First-principles data

r2SCAN gives monoclinic PbP$_{2}$O$_{6}$ (space group P2$_{1}$/c) a cell volume per atom of 14 Å³/atom. In experiments on it, the volume is 13.91 Å³/atom (diffraction).
Boltzmann equation in PET-MAD, on a structure that the potential relaxed and DFT didn't gives tetragonal PdAu$_{2}$O$_{4}$ (space group I4$_{1}$/a) (temperature: 300) an off-diagonal fraction κ$_{OD}$/κ$_{L}$ at 300 K (phonon Boltzmann transport, MLFF) of 1 %, a MLIP-BTE ratio of four-phonon to total scattering for heat-conducting modes at T = 300 K of 4 % and a phonon mean-free-path at a normalised accumulated thermal conductivity of 0.5 at 300 K (Peierls–Boltzmann equation, ML interatomic potential) of 87.4 nm.
PBE, from the optical spectrum gives cubic BaSn$_{3}$ (space group Pm-3m) (wavelength: 532, thickness: 10) an ω$_{p}$,intra of 4.28 eV.
r²SCAN+rVV10 gives trigonal KLiSiF$_{6}$ (space group P312) (remark: without LO-TO splitting) a top zone-centre optical mode of 753 cm⁻¹.
DD-RSH-CAM with spin-orbit coupling predicts that orthorhombic AlSbSe$_{3}$ (space group Cmc2$_{1}$) has a calculated band gap of 2.0 eV.
r2SCAN gives LiCuF4 (space group I4/mcm) (remark: without LO-TO splitting) a top zone-centre optical mode of 655 cm⁻¹.
G0W0 with spin-orbit coupling gives monoclinic bismuth sulfobromide (BiSBr) (space group C2/m) a calculated band gap of 2.0 eV. When BiSBr (Pnma) is measured, the band gap is 1.95 eV (experimental value quoted from Springer Materials).
HSE06 predicts that rhombohedral BaPoO$_{3}$ (space group R3c) has a cell volume per atom of 18 Å³/atom.
r²SCAN+rVV10 gives Na2Ti2OTe2 (space group I4/mmm) a cell volume per atom of 20 Å³/atom.
r2SCAN gives hexagonal Os$_{2}$B (space group P6$_{3}$/mmc) a cell volume per atom of 12 Å³/atom.
r²SCAN, of the electrons alone predicts that cubic Na$_{2}$TlBi (space group Fm-3m) has a birefringence δ of 0.000 and an index of refraction of 6.453.
HSE06 gives tetragonal Rb$_{2}$HgO$_{2}$ (space group I4/mmm) a calculated smallest direct band-gap energy E$_{g}$,dir of 3.64 eV, a ρ$_{calc}$ of 5.37 g/cm³ and an E$_{hull}$ (compound itself excluded from the hull) of -233 meV per atom.